Computed values

1. GaGeSb (P-3m1): DFT-PBEsol bulk modulus K 54 GPa
2. SrAl2Sb2 (R-3m): PET-OMat-S (machine-learned potential) bulk modulus K 42 GPa
3. SrMgNI (P-6m2): DFT-PBEsol bulk modulus K 57 GPa
4. ordered AlAs0.8Sb0.2 (I-4m2): DFT-PBEsol bulk modulus K 68 GPa
5. RbMgAuTe2 (Cmme): DFT-PBEsol bulk modulus K 18 GPa
6. GaB3P3Sb (Cm): DFT-PBEsol bulk modulus K 123 GPa
7. Mg6InSn (P4/mmm): DFT-HSE06 bulk modulus K 44 GPa
8. Mg2CdZn2O5 (I-4m2): MACE-MPA-0 (machine-learned potential) bulk modulus K 108 GPa
9. Sc3CSn (Pm-3m): DFT-PBEsol bulk modulus K 109 GPa
10. NbVW (Imma): DFT-HSE06 bulk modulus K 241 GPa
11. Zr2MoPd (P4/mmm): PET-MAD-S 1.6 (machine-learned potential) bulk modulus K 120 GPa
12. K2GeH6 (P-3m1): DFT-PBEsol bulk modulus K 21 GPa
13. SrCa2Zr3N6 (C2/m): PET-OMat-S (machine-learned potential) bulk modulus K 159 GPa
14. HgRh2O4 (Fd-3m): DFT-PBEsol bulk modulus K 176 GPa
15. TaTi3Au2 (Amm2): DFT-HSE06 bulk modulus K 159 GPa
16. CsIrSe2 (R3m): DFT-PBEsol bulk modulus K 63 GPa
17. BeTe (Cmc21): PET-OMAD-S (machine-learned potential) bulk modulus K 59 GPa [measured: BeTe (zinc blende (B3), F-43m): bulk modulus 66.8 GPa (powder, 300 K)]
18. Al3PAs2 (I-4m2): PET-MAD-S 1.6 (machine-learned potential) bulk modulus K 71 GPa
19. Zr2PdP3 (P-4m2): DFT-PBEsol bulk modulus K 149 GPa
20. Ag2Zn2In2Te3Se3 (P1): PET-OMAD-S (machine-learned potential) bulk modulus K 48 GPa
21. Sc3In3GaN7 (R3m): PET-OMat-S (machine-learned potential) bulk modulus K 178 GPa
22. BeZn2STe2 (P6_3mc): PBEsol+D3(BJ) bulk modulus K 65 GPa
23. half-Heusler LuNiSb, at 2 GPa: DFT-PBEsol bulk modulus K 116 GPa
24. AlZrZnSn (Pmmm): PET-MAD-S 1.6 (machine-learned potential) bulk modulus K 92 GPa
25. AlGa3O4F4 (P-6m2): DFT-r2SCAN bulk modulus K 172 GPa
26. Nb4AuC2S (P-6m2): MACE-MPA-0 (machine-learned potential) bulk modulus K 163 GPa
27. Mg2Cd3SeTe4 (R3m): DFT-PBEsol bulk modulus K 41 GPa
28. BaAu2GeSe4 (I222): PET-MAD-S 1.6 (machine-learned potential) bulk modulus K 33 GPa
29. InGa2Al2P5 (Imm2): GFN1-xTB (tight binding) bulk modulus K 71 GPa
30. SrZrV2O8 (P-3m1): DFT-PBEsol bulk modulus K 74 GPa
31. Na2TlNbO4 (I-42m): GAM bulk modulus K 37 GPa
32. Na2PdS2 (Immm): PET-OMat-S+D3(BJ) (machine-learned potential) bulk modulus K 47 GPa